the indium gallium sulfide InGaS3 in Cmc21, #36 was studied in rev-vdW-DF2, where its atomic volume equals 22.5 A^3/atom.
the zirconium iron germanide ZrFe6Ge6 in P6/mmm, #191 was studied in DFT-PBEsol (remark: not the ground state), where its atomic volume equals 13.0 A^3/atom. In experiments on it, the volume is 13.59 Å³/atom (diffraction).
MgCd2ZnS4 in P-42m was studied in SCAN+rVV10, where its atomic volume equals 22.7 A^3/atom.
Within DFT-PBEsol, the yttrium tungsten nitride YWN2 in Pnma, #62 is found to have an atomic volume of 11.7 A^3/atom.
Within DFT-HSE06, CdKSbCl6 in P312, #149 is found to have an atomic volume of 31.8 A^3/atom.
TaVMoC2 in R3m was studied in MACE-MPA-0 (machine-learned potential), where its atomic volume equals 11.5 A^3/atom.
the rubidium rhodium hydride Rb3RhH6 in Fm-3m, #225 was studied in MS0, where its atomic volume equals 16.6 A^3/atom.
the zirconium nickel phosphide Zr4NiP in P4/mcc, #124 was studied in DFT-r2SCAN, where its atomic volume equals 18.6 A^3/atom.
AlGa3As3Sb in Cm was studied in MACE-MPA-0 (machine-learned potential), where its atomic volume equals 25.1 A^3/atom.
Within DFT-PBEsol, the yttrium rhodium silicide Y2Rh3Si in P63/mmc, #194 is found to have an atomic volume of 16.8 A^3/atom.
intermetallic Mo5Al in C2/m, #12 was studied in HISS, where its atomic volume equals 15.2 A^3/atom.
Zn2SrK2SeS3 in Cm, #8 was studied in DFT-HSE06, where its atomic volume equals 26.6 A^3/atom.